First-principles data

crystal & space group & case & functional & cell volume per atom [Å³/atom] & measured \\
\hline
tetragonal WRuCu & I4mm, tetragonal & - & r2SCAN & 13.8 & - \\
tetragonal MgZn₂HgS₄ & I4̄, tetragonal & - & HSE06 & 22.0 & - \\
orthorhombic Al₂Se₃ & Pna2₁, orthorhombic & - & PBEsol & 21.5 & Al2Se3 (Cc): volume = 24.63 Å³/atom (diffraction) \\
Ga2AlB2As5 & Cm & -0.5% biaxial strain in the (010) plane & MACE-MPA-0 (machine-learned potential) & 19.3 & - \\
rhombohedral Pb₄SnSe₂Te₃ & R3m, rhombohedral & at 4 GPa & GFN1-xTB (tight binding) & 26.4 & - \\
triclinic C₇H₅Br₂NO₂ & P1̄, triclinic & -3% uniaxial strain along [001] & HSE06+D3(BJ) & 12.2 & unstrained C7H5Br2NO2 (P-1): volume = 12.35 Å³/atom (293 K, diffraction) \\
tetragonal Ni₄BPb & P4/mmm, tetragonal & - & optB88-vdW & 13.2 & - \\
orthorhombic ordered Sn₀.₂₅Ge₀.₇₅Te & Pmmm, orthorhombic & - & r2SCAN & 28.0 & - \\